First-principles data

We ran r2SCAN+rVV10 on Bi2Cu2O5 [Iba2, orthorhombic] and found that its atomic volume is 13 A^3/atom. When Lu2NiO4 [P-1, triclinic] is calculated with r2SCAN+U, the atomic volume is 13 A^3/atom. We ran r2SCAN on MnFeB2 [Amm2, orthorhombic] and found that its atomic volume is 8 A^3/atom. When Nb2Se5 [P2_1/m, monoclinic] is calculated with r2SCAN+rVV10, the atomic volume is 22 A^3/atom. When FeNb4Te4 [Ibam, orthorhombic] is calculated with r2SCAN+rVV10, the atomic volume is 26 A^3/atom. When AgBi2Te4 [P-1, triclinic] is calculated with r2SCAN+rVV10, the atomic volume is 32 A^3/atom. When BaIn2Sn2As2 [R-3m, rhombohedral] is calculated with r2SCAN+rVV10, the atomic volume is 31 A^3/atom. When CoPtGa2O6 [Pnnm, orthorhombic] is calculated with HSE06, the atomic volume is 11 A^3/atom. We ran r2SCAN on NaAgSiF6 [P321, trigonal] and found that its atomic volume is 14 A^3/atom. We ran r2SCAN on Sr6Ge [P2_1/m, monoclinic] and found that its atomic volume is 47 A^3/atom. When ZrNb2O5 [P-1, triclinic] is calculated with r2SCAN, the atomic volume is 13 A^3/atom. We ran r2SCAN+rVV10 on Sc2Te2Se [Cmc21] and found that its atomic volume is 28 A^3/atom. When Be2SiO4 [P2_1/m, monoclinic] is calculated with r2SCAN, the atomic volume is 9 A^3/atom. Measurements on Be2SiO4 (R-3) find a volume of 8.82 Å³/atom (diffraction). We ran r2SCAN on BaVSe4 [P-1, triclinic] and found that its atomic volume is 32 A^3/atom. When TiTa3N6 [C2/m, monoclinic] is calculated with r2SCAN, the atomic volume is 12 A^3/atom. We ran r2SCAN on RbNaCoMnSe3 [C2, monoclinic] and found that its atomic volume is 29 A^3/atom. We ran r2SCAN on Cr2CoNi2Be20Al5 [I-4m2, tetragonal] and found that its atomic volume is 9 A^3/atom. When NiHf2O6 [P2_1/c, monoclinic] is calculated with r2SCAN+U, the atomic volume is 11 A^3/atom. When ThN [P6_3/mmc, hexagonal] is calculated with r2SCAN, the atomic volume is 17 A^3/atom. Measurements on ThN (Fm-3m) find a volume of 17.01 Å³/atom (diffraction). We ran r2SCAN on Y2Sc3Ni3 [P2_1/c, monoclinic] and found that its atomic volume is 20 A^3/atom. We ran r2SCAN on Mg2Cd3S5 [Imm2] and found that its atomic volume is 24 A^3/atom. When Ga2SiO3 [P21] is calculated with r2SCAN, the atomic volume is 14 A^3/atom. When Ag2SnTe3 [P-3m1, trigonal] is calculated with r2SCAN+rVV10, the atomic volume is 26 A^3/atom. When V2WO7 [P2_1/c, monoclinic] is calculated with r2SCAN+U+rVV10, the atomic volume is 11 A^3/atom.